Calculated properties

rhombohedral double perovskite Ba<sub>2</sub>BiTaO<sub>6</sub>, Re at the Ta position (Re<sub>Ta</sub>), 1 of 4 replaced / HSE06 hybrid DFT (remark: doubtful) / computed largest spacing between adjacent energy levels near the Fermi level 1.322 eV [measured: Ba2BiTaO6 (R-3): band gap 3.2 eV (film, 40 nm, optical absorption)]
Te [Pm-3m], (111) surface, 9.1 Å film / WC (remark: doubtful) / DOS near E<sub>F</sub> (about ±0.2 eV) 0.746 states/eV per atom
CaPS<sub>3</sub> [P2<sub>1</sub>/c], Ge at the P position (Ge<sub>P</sub>), 1 of 8 replaced / r2SCAN meta-GGA / total spin moment m<sub>s</sub> of the cell 1 Bohr magnetons / largest on-site spin moment 0.093 Bohr magnetons
Ta8Al [I4/mmm] / r2SCAN+SOC / DOS near E<sub>F</sub> (about ±0.4 eV) 0.978 states/eV per atom
MgYSc<sub>2</sub>Cu<sub>4</sub> [R-3m], neutral antisite Y on the Mg sublattice (Y<sub>Mg</sub>), supercell size: 32 atoms / DFT (PBEsol) / DOS near E<sub>F</sub> (about ±0.4 eV) 0.703 states/eV per atom
MgCd<sub>2</sub>Se<sub>3</sub> [Cc] / DFT (PBEsol) / volume per atom 27.5 Å³/atom
AlGaSe<sub>2</sub> [Cm] / rVV10 (remark: doubtful: it relaxed to a cell whose proportions differ from the given one's by over 8%) / directional harmonic mean hole mass ⟨1/m<sub>h</sub>*⟩⁻¹ 0.245 m_e / modulus of rigidity (Hill average) 16.70 GPa / isotropic Young's modulus in the Voigt–Reuss–Hill (VRH) scheme 42.43 GPa / ω<sub>max</sub>(Γ) of the simulation cell 375.4 cm⁻¹ / ΔE<sub>mix</sub> vs. R-3m GaSe and R-3m AlSe -19.62 meV per atom / VRH Poisson's ratio 0.270
K<sub>2</sub>HfH<sub>6</sub> [P-62m], Na at the K position (Na<sub>K</sub>), 1 of 12 replaced / HSE06 hybrid DFT / computed largest spacing between adjacent energy levels near the Fermi level 4.828 eV / computed energy separation between the highest filled and lowest empty states 4.828 eV
BaGaTaO<sub>5</sub> [C2/c] / r2SCAN meta-GGA / CBM effective mass 0.72 m_e
CuNi<sub>2</sub>In [Cmcm] / TM (remark: doubtful: it includes the strain energy of another functional's geometry) / E<sub>form</sub> -0.11 eV/atom
HfZr<sub>2</sub>Ga<sub>2</sub>(1 0 0) surface [P4/mbm], 7.2-Å-thick slab / r2SCAN meta-GGA / workfunction 3.78 eV
ScPt<sub>5</sub>Zn<sub>4</sub>(1 1 0) surface [P4/mmm], 4.1-Å-thick slab / r2SCAN meta-GGA / specific surface energy 1.60 J/m2